First-principles data

Task: estimate the RPA@r2SCAN result for Mo2WH3 (space group No. 63).
Answer: energy of mixing ΔE_mix (reference states: WH and MoH, both in space group P63/mmc) 10.19 meV atom⁻¹

Q: What does MACE-MPA-0 (machine-learned potential) give for Ba4ZnO5 (space group No. 79)?
A: The V/N is 20 Å³ per atom.

Task: estimate the MACE-MPA-0 (machine-learned potential) result for Co2FeGa (space group No. 123).
Answer: V/N 12 Å³ per atom
In the lab, Co2FeGa (Fm-3m) shows a volume of 11.80 Å³/atom (diffraction).

Task: estimate the HSEsol result for AlInGa4P2As4 (space group No. 21).
Answer: hole effective mass m_h* harmonically averaged over directions 0.189 m₀, G_H 46.49 GPa, Hill-averaged Young's modulus 116.8 GPa, max. Γ phonon freq. (computed cell) 390.7 1/cm, energy of mixing ΔE_mix (reference states: InGa2PAs2 and AlGa2PAs2, both in space group I-4m2) -0.048 meV atom⁻¹ and Poisson's ratio (Voigt–Reuss–Hill average) 0.256

Q: What does rev-vdW-DF2 give for In2SeS (space group No. 160)?
A: The hole effective mass m_h* harmonically averaged over directions is 0.209 m₀, the G_H is 15.16 GPa, the Hill-averaged Young's modulus is 38.25 GPa, the elastic constant C11 is 67.38 GPa and the elastic constant C12 is 21.37 GPa.

Task: estimate the PBEsol result for Ba2CuS3 (space group No. 71).
Answer: min. optical phonon freq. at Γ (imag. as negative) 61.51 1/cm

Task: estimate the r²SCAN result for Mg3Sc2Rh (space group P4/mmm).
Answer: theoretical electronic band gap 0.0 eV

Task: estimate the rVV10 result for 1T-tin(IV) selenide (space group No. 164) (at 4 GPa).
Answer: min. optical phonon freq. at Γ (imag. as negative) 136.8 1/cm

Task: estimate the HISS result for rutile SnO2 (space group P42/mnm) (+0.75% biaxial strain in the (100) plane) (remark: without LO-TO splitting).
Answer: ω_max(Γ) 809 1/cm
Experiment gives unstrained SnO2 (rutile, P42/mnm) a highest zone-centre phonon of 779.2 cm⁻¹ (powder, Raman).

Q: What does MEAM (force field) give for Cr3Si-type V3Pt (+0.8% biaxial strain in the (001) plane)?
A: The min. optical phonon freq. at Γ (imag. as negative) is 101.4 1/cm.

Q: What does LAK give for ZrTiPd (space group No. 63) (remark: doubtful: it includes the strain energy of another functional's geometry)?
A: The ΔE_f is -0.3 eV per atom.

Q: What does LDA give for Cs3SbTe3 (space group No. 160)?
A: The average electron effective mass is 0.39 m₀.

Q: What does PBEsol+SOC give for Fe2CoPtNi2 (space group No. 99) (-2.4% biaxial strain in the (110) plane)?
A: The magnetic moment is 1.4 Bohr magnetons per atom.

Task: estimate the PBEsol result for lead metasilicate (PbSiO3) (space group No. 221).
Answer: V/N 10 Å³ per atom
In experiments on PbSiO3 (P2/c), the volume is 14.93 Å³/atom (diffraction).

Q: What does PET-MAD-S 1.6 (machine-learned potential) give for Cd5S3Te2 (space group I-4m2) (remark: without LO-TO splitting)?
A: The ω_max(Γ) is 264 1/cm.

Q: What does PET-MAD-S 1.6 (machine-learned potential) give for CdInGaTe2S2 (space group No. 1) (remark: without LO-TO splitting)?
A: The ω_max(Γ) is 319 1/cm.

Q: What does r²SCAN give for YAlPAs (space group No. 160)?
A: The V/N is 27 Å³ per atom.

Q: What does PBEsol give for TaMo3 (space group No. 225)?
A: The electronic DOS in a window of about ±0.2 eV centered on the Fermi energy is 0.489 states/eV per atom, the average electron speed at the Fermi level is 6.922 10⁵ m/s, the isotropically averaged Drude plasma energy is 7.385 eV and the direction-averaged ρλ is 7.384 10⁻¹⁶ Ω m².

Q: What does TM give for RuCu5 (space group R32) (remark: doubtful: it includes the strain energy of another functional's geometry)?
A: The ΔE_f is 0.2 eV per atom.

Q: What does HSE06 give for ZrPt4Sn (space group No. 216)?
A: The theoretical electronic band gap is 0.0 eV.

Q: What does r²SCAN give for AuGeAs (space group No. 160)?
A: The mass per unit volume is 7.876 g/cc, the average nearest-neighbor distance ⟨d_NN⟩ is 2.416 Å, the cell length a is 3.744 Å, the c is 17.95 Å and the mean bond length between the Ge site and its 4 nearest neighbours is 2.431 Å.

Task: estimate the HSE06 result for Pd3NiZn2 (space group P4/mmm).
Answer: electronic DOS in a window of about ±0.4 eV centered on the Fermi energy 0.233 states/eV per atom, spin polarization near E_F -6.75 % and highest spin moment of any atom 0.991 Bohr magnetons

Q: What does PBEsol give for bismuth niobate (BiNbO4) (space group No. 36) (+0.75% uniaxial strain along [010]) (remark: without LO-TO splitting)?
A: The ω_max(Γ) is 859 1/cm.
When unstrained BiNbO4 (Pnna) is measured, the highest zone-centre phonon is 894 cm⁻¹ (powder, Raman scattering at room temperature).

Q: What does HISS+SOC give for Ca2SrHf2O7 (space group No. 139)?
A: The average electron effective mass is 0.50 m₀.